Pb3S2Te (space group I4/mmm), uniaxial strain ε = -1% along [001]; DFT-LDA; mean lateral strain ε_lat: 0.077 %
rhombohedral perovskite HgO3Ti (space group R-3c), uniaxial strain ε = +1% along [1-100]; GGA-PBE; theoretical E_g: 1.44 eV
SiO2 (space group Ama2), +2% biaxial strain in the (100) plane; GGA-PBEsol (remark: without LO-TO splitting); ω_max(Γ): 1196 1/cm; vs measured: unstrained SiO2 (P42/mnm): highest zone-centre phonon 966.2 cm⁻¹ (Raman)
Ru3Co intermetallic (space group Pmm2); vdW-DF2; mean atomic volume: 14.2 Å³/atom
C3GeSn4 (space group P3m1); rVV10; DOS near E_F (about ±0.2 eV): 0.231 states/eV per atom
ordered Ge0.75Si0.25 (space group R3m), shear strain of +2.4% between the [0001] and [11-20] directions; GFN1-xTB (tight binding); frequency of the lowest Γ-point optical mode (negative values denote imaginary frequencies): 56.75 1/cm
WMo3C4 (space group P63/mmc), +1.2% biaxial strain in the (0001) plane; r²SCAN; lattice parameter along the a axis: 5.903 Å; cell length c: 5.667 Å; theoretical density: 10.09 g cm⁻³; nearest-neighbor distance averaged over all atoms: 2.212 Å; shortest W–neighbor distance in the first coordination shell: 2.208 Å; longest W–neighbour distance in the first coordination sphere: 2.208 Å
AlCl3, sheet, +2% biaxial strain in its plane; WC; theoretical E_g: 5.53 eV
SbOBr, sheet, on the lattice of VOBr; r²SCAN; ionization potential: 6.49 eV
ordered Mg0.25Cd0.25Zn0.5Te (space group P3m1); MACE-MPA-0 (machine-learned potential); heat of formation: -0.58 eV/atom
CuInO2 (space group P63/mmc), on the lattice of CuGaO2; GGA-PBEsol (remark: without LO-TO splitting); ω_max(Γ): 921 1/cm; vs measured: unstrained CuInO2 (3-layer polytype, R-3m): highest zone-centre phonon 678 cm⁻¹ (powder, Raman)
tantalum niobium vanadium germanide Ta2NbVGe2 (space group P3m1); rev-vdW-DF2; DOS near E_F (about ±0.4 eV): 0.635 states/eV per atom
B2 AlNi (space group Pm-3m); GGA-PBE; DOS near E_F (about ±0.2 eV): 0.423 states/eV per atom; Fermi-surface average of v_F: 6.949 10⁵ m/s
CNbSiSn (space group P3m1); optB86b-vdW; theoretical E_g: 0.00 eV
ordered Sn0.25Si0.75O2 (space group Cmmm); GGA-PBEsol; theoretical density: 5.155 g cm⁻³; nearest-neighbor distance averaged over all atoms: 1.809 Å; lattice parameter along the a axis: 6.040 Å; unit-cell edge length b: 6.222 Å; cell length c: 5.673 Å; Sn-site bond length averaged over the 6 nearest neighbours: 2.008 Å
ordered W0.5Mo0.5Se2 (space group P-6m2), +1.2% (0001) biaxial strain; HSE; theoretical direct band gap: 1.742 eV; vs measured: unstrained W0.5Mo0.5Se2 (alloy, P63/mmc): smallest direct gap 1.6 eV (80 K, reflectance)